Simulation summary

V4GaS8 [No. 216], +1.2% uniaxial strain along [001] by GGA-PBE => volume 17.8 Å³/atom; vs experimental value: unstrained V4GaS8 (F-43m): volume = 17.34 Å³/atom (diffraction)
Fe2ZrSi2 [No. 139], -2.4% biaxial strain in the (001) plane by GGA-PBE => volume 13.5 Å³/atom
YPtSn [F-43m] by r²SCAN => volume 24.2 Å³/atom
BaSrHf2O6 [No. 123], +0.5% uniaxial strain along [001] by r²SCAN => volume 14.2 Å³/atom
NiCuSn2 [No. 58] by SevenNet-0 (machine-learned potential) => volume 18.4 Å³/atom
NbNi3 [No. 59], +1.5% biaxial strain in the (001) plane by GGA-PBEsol => volume 12.1 Å³/atom; vs experimental value: unstrained NbNi3 (Pmmn): volume = 12.32 Å³/atom (diffraction)
HfTi3 [Imm2], +2.4% uniaxial strain along [100] by PET-MAD-S 1.6 (machine-learned potential) => volume 19.0 Å³/atom
Ag3Sb [Pmmn] by MACE-MPA-0 (machine-learned potential) => volume 20.1 Å³/atom; vs experimental value: volume = 19.03 Å³/atom (diffraction)
BaSrZrPbO6 [No. 25] by r²SCAN => volume 15.0 Å³/atom
CuGaW2O8 [No. 3] by PET-MAD-S 1.6+D3(BJ) (machine-learned potential) => volume 10.6 Å³/atom
scandium orthotantalate [No. 4] by PET-MAD-S 1.6 (machine-learned potential) => volume 10.9 Å³/atom
hafnium(IV) chloride [No. 13] by PBE+D3(BJ) => volume 27.3 Å³/atom; vs experimental value: volume = 27.35 Å³/atom (diffraction)